Computed values

α-SnCN$_2$H$_5$I$_3$ in Amm2, no. 38
functional: PBEsol
formation energy: -0.46 eV per atom

MgTaNbO6 in P-421m, -2.4% biaxial strain in the (001) plane
functional: PBEsol
lattice constant a: 4.613 Å
lattice constant c: 9.319 Å
density: 6.602 g/cm³
mean distance to the nearest neighbour: 1.969 Å
shortest distance from Nb to its first shell of neighbours: 1.953 Å
longest distance from Nb to its first shell of neighbours: 1.989 Å

CdHgTe2 in P3m1
functional: Stillinger-Weber (force field)
remark: without LO-TO splitting
highest zone-center phonon: 198 cm⁻¹

PbSi$_7$C$_8$ in P3m1, no. 156
functional: SevenNet-0 (machine-learned potential)
formation energy: 0.05 eV per atom

TiPbO$_3$ in Amm2, no. 38, in the PbZrO$_3$ lattice
functional: r2SCAN
calculated band gap: 2.72 eV

CoCdF$_4$ in Cmmm, no. 65, ↑↓↑↓ spin stacking of (010) planes
functional: HSE03
largest spin moment on one atom: 2.781 μB

WZrO$_5$ in P1, no. 1
functional: MACE-MPA-0 (machine-learned potential)
bulk modulus: 161 GPa

corundum-type Ta$_2$Mg$_4$O$_9$, biaxial ε$_∥$ = +1.2%, (11$\bar{2}$0) plane
functional: r2SCAN
strain normal to the (11-20) plane: -0.838 %

PdTiZrSi$_3$ in Amm2, no. 38, in the ZrTiNiSi$_3$ lattice
functional: PBEsol
mean distance to the nearest neighbour: 2.554 Å
mean distance from the Pd site to its 12 nearest neighbours: 2.715 Å

NbCdSb$_2$ in P3m1, no. 156
functional: MACE-MPA-0 (machine-learned potential)
remark: without LO-TO splitting
highest zone-center phonon: 167 cm⁻¹

PtIrMoW in Pmm2, no. 25, [001] axis strained uniaxially by -2%
functional: r2SCAN
longest distance from Mo to its first shell of neighbours: 2.770 Å
mean transverse strain: 0.477 %

monoclinic NbWN2Br2 in #8
functional: vdW-DF
density of states within about 0.2 eV of the Fermi level: 0.324 states/eV per atom

SnSi$_5$C$_6$ in Cm, no. 8
functional: PET-OMAD-S+D3(BJ) (machine-learned potential)
volume: 11.0 Å³ per atom

ZnGeO$_2$ in P4mm, no. 99
functional: rev-vdW-DF2
remark: doubtful
hole mass (harmonic mean over directions): 0.886 m_e

CdRbBr$_3$ in P6$_3$mc, no. 186
functional: r2SCAN
formation energy: -1.55 eV per atom
expt.: CdRbBr3 (Pnma): formation enthalpy -727 kJ/mol, or -1.507 eV per atom (by solution calorimetry)

Si$_2$GeO$_6$ in C2, no. 5, biaxial ε$_∥$ = +1.6%, (010) plane
functional: PBEsol
calculated smallest direct gap: 4.599 eV

SnSiO$_4$ in I4$_1$md, no. 109
functional: PBEsol
calculated band gap: 2.35 eV

In3GaSb2P2 in Cmm2, at 4 GPa
functional: r2SCAN
volume: 27.0 Å³ per atom

Ir3Ge7-type Mo$_3$Sb$_7$, [111] axis strained uniaxially by +0.5%
functional: TPSS
density of states within about 0.4 eV of the Fermi level: 0.835 states/eV per atom

HfZrO4 in P21, +2.4% biaxial strain in the (010) plane
functional: PBEsol
energy relative to the unstrained cell: 10.70 meV/atom
mean in-plane stress, positive in tension: 6.811 GPa

NbLuO$_4$ in P2$_1$, no. 4
functional: RPBE
remark: doubtful: it includes the strain energy of another functional's geometry
formation energy: -2.85 eV per atom

ZrSiTe in P4/nmm, no. 129
functional: PBE
density of states within about 0.2 eV of the Fermi level: 0.250 states/eV per atom
shear modulus (Hill average): 33.52 GPa
Young's modulus (Hill average): 77.36 GPa
elastic constant C11: 170.2 GPa
elastic constant C12: 32.31 GPa
elastic constant C13: 17.64 GPa

Bi$_2$ZnAlCu$_{12}$ in P$\bar{6}$m2, no. 187, [11$\bar{2}$0] axis strained uniaxially by -1.6%
functional: PET-MAD-S 1.6 (machine-learned potential)
volume: 13.9 Å³ per atom

wurtzite SiGe
functional: PBE
lattice constant a: 3.941 Å
lattice constant c: 6.509 Å
density: 3.821 g/cm³
mean distance to the nearest neighbour: 2.418 Å